Calculated properties

Task: estimate the HSE06 result for WRu2Ag (Ama2, no. 40).
Answer: heat of formation 0.38 eV atom⁻¹

Task: estimate the PBEsol result for AgAl7 (P2/m, no. 10).
Answer: electronic DOS in a window of about ±0.2 eV centered on the Fermi energy 0.388 states/eV per atom

Q: What does PET-OMat-S (machine-learned potential) give for chalcopyrite zinc tin phosphide (uniaxially strained by +1.6% along [001])?
A: The softest optical mode frequency at q = 0 (negative if unstable) is 81.31 cm⁻¹.

Q: What does PBEsol give for HfMoN (P4/nmm, no. 129)?
A: The heat of formation is -1.26 eV atom⁻¹.

Q: What does LDA give for B20 NiSi (P213) (-3% biaxial strain in the (001) plane) (remark: without LO-TO splitting)?
A: The highest phonon wavenumber at q = 0 (without LO–TO splitting) is 413 cm⁻¹.
Measurements on NiSi (Pnma) find a highest zone-centre phonon of 398 cm⁻¹ (film, Raman scattering at room temperature).

Task: estimate the HSE06 result for ordered Zn0.5Cd0.5O (P4/mmm, no. 123) (remark: without LO-TO splitting).
Answer: highest phonon wavenumber at q = 0 (without LO–TO splitting) 488 cm⁻¹

Task: estimate the DD-r2SCANH result for ZnGa2Te4 (P-42m) (on the lattice of ZnAl2Te4).
Answer: computed band gap 1.53 eV
In experiments on unstrained ZnGa2Te4 (defect chalcopyrite, I-4), the band gap is 1.35 eV (298 K, structure assignment uncertain).

Task: estimate the G0W0+BSE result for Sn2Nb2O7 (C2/m).
Answer: index of refraction at 589 nm (excitons included) 2.541